Q: What does HSE12s give for CaYFe<sub>2</sub>O<sub>5</sub> (P4/mmm, #123) (at the lattice parameters of BaYFe<sub>2</sub>O<sub>5</sub>)?
A: The magnetization M is 1.0 μB per atom.

Q: What does PBEsol give for α-MnSO<sub>4</sub> (-3.6% equibiaxial strain in (001))?
A: The magnetization M is 0.8 μB per atom.

Q: What does r²SCAN give for HfTaTi2O8 (C2/m) (+4.5% biaxial strain in the (001) plane, other dimensions held)?
A: The magnetization M is 0.1 μB per atom.

Task: estimate the r²SCAN result for Fe<sub>2</sub>Cu<sub>3</sub>Ge (P6<sub>3</sub>/mmc, #194).
Answer: magnetization M 0.9 μB per atom

Q: What does PBEsol give for Nb<sub>3</sub>NiO<sub>8</sub> (Cm, #8)?
A: The magnetization M is 0.2 μB per atom.

Task: estimate the r²SCAN result for NiMoO4 (Cmcm) (spins parallel).
Answer: magnetization M 0.3 μB per atom

Q: What does r²SCAN give for ZnNi5 (Cmmm) (+3% uniaxial strain along [100], other dimensions held)?
A: The magnetization M is 0.4 μB per atom.

Q: What does PBEsol give for Mn<sub>2</sub>CoAl<sub>3</sub> (P4/mmm, #123) (-3% equibiaxial strain in (001))?
A: The magnetization M is 0.8 μB per atom.

As measured, VPt3 (Pm-3m) has a saturation moment per atom of 0.025 μB (4.2 K, high-field magnetization to 150 kOe).
Task: estimate the LDA result for L12 VPt<sub>3</sub>.
Answer: magnetization M 0.3 μB per atom

Task: estimate the WC result for Fe<sub>2</sub>InGa<sub>3</sub>Se<sub>8</sub> (C2, #5) (spin-polarized, FM).
Answer: magnetization M 0.6 μB per atom

Task: estimate the HSE06+D3(BJ) result for V<sub>2</sub>Pt<sub>3</sub>S<sub>4</sub>Se<sub>6</sub> (P3m1, #156) (+1.5% equibiaxial strain in (0001)).
Answer: magnetization M 0.1 μB per atom

Q: What does r²SCAN give for V<sub>2</sub>ZrCo<sub>3</sub> (P4/mmm, #123)?
A: The magnetization M is 0.8 μB per atom.

Q: What does r²SCAN give for LaMn2GeSi (I4mm) (spins alternating (100) planes)?
A: The magnetization M is 0.0 μB per atom.

Task: estimate the MS-B86bl result for PdAu2Fe4 (Cmmm).
Answer: magnetization M 1.7 μB per atom

Task: estimate the rev-vdW-DF2 result for Fe4STe3 (P4mm).
Answer: magnetization M 0.5 μB per atom

Task: estimate the v2-sregTM result for PtNi4 (I4/m).
Answer: magnetization M 0.6 μB per atom

Q: What does LAK give for Hf3Co4Al (R-3m) (on the lattice of Hf3Ru4Al)?
A: The magnetization M is 0.4 μB per atom.

Experimentally, unstrained UPSe (I4/mmm) has a saturation moment per atom of 0.3433 μB (5 K, spontaneous moment from easy-axis magnetisation).
Q: What does PBEsol+SOC give for UPSe (P4/nmm) (+0.8% uniaxial strain along [001]) (remark: doubtful)?
A: The magnetization M is 0.5 μB per atom.

Task: estimate the optPBE-vdW result for Pt<sub>2</sub>Fe<sub>5</sub>Pd (Imm2, #44).
Answer: magnetization M 1.8 μB per atom

Q: What does WC give for NaLi<sub>2</sub>CrF<sub>6</sub> (R-3, #148) (at the lattice parameters of NaLi<sub>2</sub>MoF<sub>6</sub>)?
A: The magnetization M is 0.3 μB per atom.

Task: estimate the HSE06 result for Fe1 S3 U1 (Cmcm).
Answer: magnetization M 0.4 μB per atom

Task: estimate the PBEsol result for Ti3Cu2In3 (P-62m).
Answer: magnetization M 0.0 μB per atom

Task: estimate the r²SCAN result for TaV<sub>2</sub>MoO<sub>6</sub> (R3, #146) (-0.8% equibiaxial strain in (0001)) (remark: doubtful: the cells may differ in a second way, such as a distortion that only some of them made, so their differences needn't come from the stated change).
Answer: magnetization M 0.3 μB per atom

Q: What does r²SCAN give for ReAu<sub>3</sub>Cu (C2/c, #15) (-3% biaxial strain in (100), no Poisson relaxation)?
A: The magnetization M is 0.4 μB per atom.

Q: What does LDA give for Sc<sub>5</sub>Co<sub>4</sub>Sn (P4/mmm, #123)?
A: The magnetization M is 0.0 μB per atom.

Task: estimate the PBEsol+SOC result for Al4 Co2 Ir1 Ni1 (Pmm2).
Answer: magnetization M 0.1 μB per atom

Task: estimate the WC result for graţianite (MnBi<sub>2</sub>S<sub>4</sub>) (AFM, alternating (001) planes).
Answer: magnetization M 0.0 μB per atom

Task: estimate the r²SCAN result for KLa<sub>2</sub>MnO<sub>5</sub> (Immm, #71) (spin-parallel state).
Answer: magnetization M 0.4 μB per atom

In experiments on unstrained Fe3Ge (Fm-3m), the saturation moment per atom is 1.323 μB (saturation magnetisation).
Q: What does PBEsol give for Fe3Ge (Fm-3m) (+1.5% uniaxial strain along [111], other dimensions held)?
A: The magnetization M is 1.3 μB per atom.

Task: estimate the PBEsol result for La<sub>4</sub>MnPdN<sub>4</sub> (Cmmm, #65).
Answer: magnetization M 0.3 μB per atom

Task: estimate the PBEsol result for ZrMnPt<sub>2</sub> (Pmmm, #47) (+1% equibiaxial strain in (001)) (remark: not the ground state).
Answer: magnetization M 0.0 μB per atom

Q: What does PBEsol give for CoPtNi<sub>4</sub> (Pm, #6)?
A: The magnetization M is 0.8 μB per atom.